Be2GeSiP4 (I-4, tetragonal), calculated at 600 K by r2SCAN -> phonon frequency below which 50% of the heat is carried for a grain size of 100 nm 113 cm-1, phonon frequency below which 90% of the heat is carried for a grain size of 100 nm 247 cm-1
3R-molybdenum(IV) telluride by r²SCAN and r²SCAN+rVV10 -> high-frequency dielectric constant 15.5, ionic dielectric constant 1.10, refractive index (RI) 3.94, n_max − n_min 1.419, normal-incidence reflectance below the band gap 0.354, electronic polarizability volume 15.3 Å³ per formula unit; vs measured: MoTe2 (2H, P63/mmc): electronic permittivity 20.3 (in the basal plane, infrared reflectivity), refractive index 4.84 (at 1550 nm, in the basal plane, spectroscopic ellipsometry); MoTe2 (P63/mmc): size of the birefringence 1.54 (roughly, negative, for light of 1,550 nm, by spectroscopic ellipsometry, on exfoliated multilayer flakes)